Computed values

hybrid DFT (HSE06) run on Ti2WSe6 (C2/m) finished: calculated Eg = 0.00 eV
HSE06@PBE run on monoclinic NaSb (P21/c) finished: calculated Eg = 0.82 eV [lab value: band gap = 0.82 eV]
LAK run on MoRh (P4/mmm), -2.4% biaxial strain in the (001) plane finished: calculated Eg = 0.00 eV [lab value: unstrained MoRh (phase not stated): band gap = 0 eV (a metal, no gap)]
DFT (LDA) run on cubic SnIrHf (F-43m) finished: calculated Eg = 0.00 eV
HSE06+D3(BJ) run on Sn2V2SSe7 (P3m1) finished: calculated Eg = 0.00 eV
hybrid DFT (HSE06) run on HfTi3O8 (Immm) finished: calculated Eg = 3.58 eV
PBEsol+DMFT run on orthorhombic Al6Co5Pt (Cmmm), on the lattice of PtRu5Al6 finished: calculated Eg = 0.00 eV
hybrid DFT (HSE06) run on orthorhombic BiSc8SbTe6 (Fmm2), +2% uniaxial strain along [010] finished: calculated Eg = 0.00 eV
WC run on trigonal K2RbCs3As2 (P3m1) (remark: doubtful: the gap is so narrow that the bands may be crossed or inverted) finished: calculated Eg = 0.08 eV
hybrid DFT (HSE06) run on rhombohedral Al7P2NSb4 (R3m) finished: calculated Eg = 0.00 eV
LC-ωPBE run on triclinic PtHfS4 (P1) finished: calculated Eg = 6.46 eV
DFT (PBEsol) run on trigonal In3Ir2Co (P-3m1) finished: calculated Eg = 0.00 eV
hybrid DFT (HSE06) run on cubic ZrBa6O8 (Fm-3m) finished: calculated Eg = 4.03 eV
DFT (LDA) run on tetragonal Sn4AuPt3Sr2 (P-4m2) finished: calculated Eg = 0.00 eV
r2SCAN+D3(BJ) run on rhombohedral TiSHI (R3m) finished: calculated Eg = 0.93 eV
BEEF-vdW run on triclinic Ag4Cr (P-1) finished: calculated Eg = 0.00 eV
PBEsol+DMFT run on orthorhombic Ir4RuSi5 (Cmmm), on the lattice of RuCo4Si5 finished: calculated Eg = 0.00 eV
hybrid DFT (HSE06) run on tetragonal Nb12TiTa2 (I4/m), -0.75% uniaxial strain along [001] finished: calculated Eg = 0.00 eV
DFT (PBEsol) run on tetragonal ScLiK2Br6 (I4/m), +1.5% biaxial strain in the (001) plane, other dimensions held finished: calculated Eg = 3.11 eV
HSE06+D3(BJ) run on triclinic C10H5ClO3 (P-1) finished: calculated Eg = 3.90 eV
DFT (LDA) run on rhombohedral RbBrCl2 (R-3m), +2% biaxial strain in the (0001) plane finished: calculated Eg = 2.28 eV
hybrid DFT (HSE06) run on Ta6PdPt (Pm-3), +1.6% uniaxial strain along [111] finished: calculated Eg = 0.00 eV
evGW0@r2SCAN run on ε-InSe (P-6m2) finished: calculated Eg = 1.46 eV [lab value: band gap = 1.31 eV (4 K, near-band-edge photoluminescence peak)]
HSE06+D3(BJ) run on monoclinic C7H8Te (P21) finished: calculated Eg = 3.59 eV
r2SCANh run on HP1-SiS2 (P21/c) finished: calculated Eg = 4.27 eV
DFT (PBEsol) run on CuAgCdGeSe2Te2 (P1) (remark: doubtful: the gap is so narrow that the bands may be crossed or inverted) finished: calculated Eg = 0.02 eV
hybrid DFT (HSE06) run on orthorhombic Al6Rh2IrCo2Ru (Pmm2), Pmm2 order with 33% unlike pairs finished: calculated Eg = 0.00 eV
hybrid DFT (HSE06) run on SrCaS2O8 (R-3), -0.8% uniaxial strain along [0001] finished: calculated Eg = 8.09 eV
hybrid DFT (HSE06) run on Rh3NiAl6 (Amm2), at 8 GPa finished: calculated Eg = 0.00 eV
optPBE-vdW run on rhombohedral Sb8S9 (R-3m), -0.8% uniaxial strain along [1-100] finished: calculated Eg = 0.00 eV
vdW-DF2 run on cubic CdRuBa2O6 (Fm-3m), on the lattice of Ba2RuZnO6 finished: calculated Eg = 0.00 eV
hybrid DFT (HSE06) run on monoclinic GaIn2AlP3Sb (Pm), +0.8% biaxial strain in the (001) plane finished: calculated Eg = 1.10 eV